DFT-PBEsol gives Li4In2Al2Se3S5 (P1) (biaxially strained by +1% in the (100) plane) a V/N of 22.4 Å3/atom.

SevenNet-0 (machine-learned potential) predicts that TaWGe2Si2 (C2/m) (pressurized to 2.5 GPa) has a V/N of 15.0 Å3/atom.

PET-OMat-S (machine-learned potential) gives LaPt2Ni (P4/mmm) a V/N of 18.0 Å3/atom.

rev-vdW-DF2 predicts that SnSb4Se7 (P-3m1) has a V/N of 27.0 Å3/atom.

DFT-PBEsol gives α-Ti3C2Si (biaxially strained by +1% in the (10-10) plane) a V/N of 11.9 Å3/atom. Measurements on unstrained Ti3C2Si (P63/mmc) find a volume of 12.06 Å³/atom (diffraction).

hybrid DFT (HSE06) gives TaHf7N4 (P3m1) (biaxially strained by +1.6% in the (0001) plane) a V/N of 15.6 Å3/atom.

DFT (r2SCAN) gives Mg3ZnV2O8 (R-3m) (+2.4% uniaxial strain parallel to [0001]) a V/N of 10.5 Å3/atom.

MACE-MPA-0 (machine-learned potential) predicts that Ta4Os2NiPdSn4 (I-4) has a V/N of 19.3 Å3/atom.

MACE-MPA-0 (machine-learned potential) gives AgAlPbTe4 (I-4) a V/N of 35.6 Å3/atom.

DFT-PBEsol predicts that Mn4FeRu3Ni4Al4 (P-43m) has a V/N of 12.1 Å3/atom.

DFT-PBEsol gives Hf2CdC (Cmcm) a V/N of 16.6 Å3/atom.

EAM (force field) gives Co2AgNi5 (P2) (+1.5% biaxial strain in the (001) plane) a V/N of 12.1 Å3/atom.